Computed values

When rhombohedral potassium niobate is calculated with r2SCAN0, the average volume per atom is 12.7 Å3/atom. Experimentally, KNbO3 (P4mm) has a volume of 12.98 Å³/atom (diffraction).

When trigonal GaAlN2 [No. 156] ((10-10) biaxial strain, ε = -2.4%) is calculated with PBEsol, the strain energy is 16.57 meV per atom and the mean biaxial stress (tension positive) is -9.914 GPa.

We ran r2SCAN+rVV10 on hexagonal bismuth selenobromide (BiSeBr) [No. 186] and found that its computed lowest direct bandgap is 1.598 eV. In the lab, BiSeBr (Pnma) shows a smallest direct gap of 1.54 eV (film, room-temperature photoluminescence peak).

When Ba2Hg3Ga [Pmm2] is calculated with r2SCAN, the wavenumber of the lowest-lying optical phonon at the Brillouin zone centre (negative if imaginary) is 39.82 cm-1.

When rhombohedral ScInO [No. 166] is calculated with r2SCAN, the E_f is -2.23 eV/atom.

We ran r2SCAN+D3(BJ) on rhombohedral Ni2PtSe6 [No. 148] and found that its E_f is -0.37 eV/atom.

We ran optPBE-vdW on Mo2CuRh [I4/mmm] and found that its E_f is 0.08 eV/atom.

We ran HISS on monoclinic RbCuCl2 [No. 12] and found that its computed VBM–CBM gap is 5.46 eV.

We ran rev-vdW-DF2 on rhombohedral GaAlO3 [No. 160] (under 0.5 GPa) and found that its average volume per atom is 10.3 Å3/atom.

We ran HSE06 on PtSi3C3Sn [Pm] and found that its DOS within ~0.2 eV of EF is 0.133 states/eV per atom.

When cubic Cd6Ga2N [No. 225] (in the Mg6Ga2N lattice) is calculated with r2SCAN, the DOS within ~0.2 eV of EF is 0.320 states/eV per atom.

When tetragonal Y2BiO2 [No. 139] ((100) biaxial strain, ε = -1.2%) is calculated with SevenNet-l3i5 (machine-learned potential) (remark: without LO-TO splitting), the ω_max(Γ) is 499 cm-1.

When trigonal Ca2Au2PSb [No. 156] (under 2 GPa) is calculated with HSE06 (remark: without LO-TO splitting), the ω_max(Γ) is 233 cm-1.

When cubic TaRhNi4 [No. 216] is calculated with BLYP, the E_f is -0.27 eV/atom.

When orthorhombic BaSrMg3O5 [No. 44] is calculated with r2SCAN, the mean high-frequency relative permittivity is 3.575 and the mean long-wavelength refractive index is 1.891.

We ran r2SCAN on cubic strontium scandate (SrSc2O4) [No. 227] and found that its total (electronic + ionic) dielectric constant is 19.4.

When trigonal InAl3SbAs3 [No. 156] ((10-10) biaxial strain, ε = +1.5%) is calculated with PET-OMat-S (machine-learned potential) (remark: without LO-TO splitting), the ω_max(Γ) is 344 cm-1.

When A15 vanadium-gallium ((001) biaxial strain, ε = -1.5%) is calculated with LDA, the average volume per atom is 12.7 Å3/atom.

When Sr2CdSn3 [Cm] is calculated with HSE06, the average volume per atom is 30.4 Å3/atom.

We ran r2SCAN on trigonal FrRbAg2Te2 [No. 164] (under 3 GPa) and found that its wavenumber of the lowest-lying optical phonon at the Brillouin zone centre (negative if imaginary) is 45.86 cm-1.

We ran PBEsol on tetragonal Si3GeSn2 [No. 119] and found that its incompressibility is 67 GPa.

We ran HSE06 on cubic MgPd2Al [No. 225] and found that its DOS within ~0.2 eV of EF is 0.312 states/eV per atom.

We ran HSE06 on Bi2OS2 [Ibam] and found that its computed lowest direct bandgap is 2.283 eV. Experimentally, Bi2OS2 (tetragonal layered, CeOBiS2 type, P4/nmm) has a band gap of 0.99 eV (powder, diffuse reflectance).

We ran PET-OMAD-S (machine-learned potential) on tetragonal Ga7NSb6 [No. 119] (remark: without LO-TO splitting) and found that its ω_max(Γ) is 336 cm-1.

We ran optB86b-vdW+SOC on tetragonal TiNiCo5 [No. 123] (in the TiNiPt5 lattice) (remark: doubtful) and found that its total magnetic moment per atom is 1.13 μB per atom.

We ran PBEsol on orthorhombic Al2In [No. 59] (in the Mg2In lattice) and found that its mean distance to the closest neighbouring atom is 2.948 Å and its average first-shell bond length around the Al site is 3.199 Å.

We ran r2SCAN+rVV10+SOC on rhombohedral Sn2Hg2SeTe3 [No. 160] (remark: doubtful: it includes the strain energy of another functional's geometry) and found that its E_f is -0.21 eV/atom.

We ran SG4 on trigonal Cd2ZrN2 [No. 164] and found that its wavenumber of the lowest-lying optical phonon at the Brillouin zone centre (negative if imaginary) is 60.51 cm-1.

When orthorhombic Zr4Mo4Al3Ga [No. 38] ((001) biaxial strain, ε = -2.4%) is calculated with PET-OMat-S (machine-learned potential) (remark: without LO-TO splitting), the ω_max(Γ) is 374 cm-1.

When Pb4S2SeTe [Cm] is calculated with LDA (remark: doubtful: the gap is so narrow that the bands may be inverted), the hole effective mass mh* harmonically averaged over directions is 0.106 mₑ.

When cubic HgHfF6 [No. 225] is calculated with DD-r2SCANH, the computed lowest direct bandgap is 9.733 eV.

When hexagonal perovskite Ba5Ta4O15 ((0001) biaxial strain, ε = +2%) is calculated with PBEsol, the average volume per atom is 14.5 Å3/atom. As measured, unstrained Ba5Ta4O15 (P-3m1) has a volume of 14.23 Å³/atom (diffraction).